Computed values

Calculations on Mo2Se8TaW [Cm] (uniaxial strain ε = +2.25% along [010]) with PBE+D3(BJ) yield a cell volume per atom of 20.4 Å³ per atom. With PBE, we obtain for tetragonal BaO3Ti (remark: doubtful) a cell volume per atom of 13.3 Å³ per atom. As measured, it has a volume of 12.86 Å³/atom (diffraction). Calculations on CrN [P-6m2] with MS2 yield a cell volume per atom of 7.9 Å³ per atom. Measurements on CrN (Fm-3m) find a volume of 8.92 Å³/atom (diffraction). Calculations on Ru2NiCu [R-3m] with PBEsol yield a cell volume per atom of 12.3 Å³ per atom. With LDA, we obtain for Ta2W [Fmmm] (uniaxial strain ε = +0.75% along [100]) a cell volume per atom of 16.5 Å³ per atom. Calculations on Fe2Mn2N [Pmma] (uniaxial strain ε = +1.5% along [010]) with PBEsol (remark: doubtful) yield a cell volume per atom of 10.1 Å³ per atom. With PBEsol, we obtain for AlGaIn2N4 [Cm] a cell volume per atom of 13.1 Å³ per atom. With PBE+D3(BJ), we obtain for NbReS4 [P-6m2] a cell volume per atom of 17.8 Å³ per atom. Calculations on AlN2Nb [P3m1] (at p = 12 GPa) with PBEsol yield a cell volume per atom of 11.2 Å³ per atom. Calculations on GeO4Si [C2] (biaxially strained by -0.75% in the (001) plane) with PBEsol yield a cell volume per atom of 15.6 Å³ per atom. Calculations on PtNiSi [P63/mmc] (at 5 GPa) with PBE yield a cell volume per atom of 12.6 Å³ per atom. Calculations on chalcopyrite CuInSe2 [I-42d] (+1% biaxial strain in the (001) plane) with PBEsol yield a cell volume per atom of 24.3 Å³ per atom. Experiment gives unstrained CuInSe2 (I-42d) a volume of 24.30 Å³/atom (293 K, diffraction). Calculations on SSeV2 [Pmmn] (biaxially strained by -1.6% in the (010) plane) with PET-OMAD-S (machine-learned potential) yield a cell volume per atom of 13.7 Å³ per atom. Calculations on Ba2HfS6V [P-3m1] with PBE yield a cell volume per atom of 24.0 Å³ per atom. With PBE, we obtain for BaSrHfZrO6 [F-43m] a cell volume per atom of 14.7 Å³ per atom. Calculations on AlB3N4 [Amm2] (at p = 1.5 GPa) with rVV10 yield a cell volume per atom of 9.9 Å³ per atom.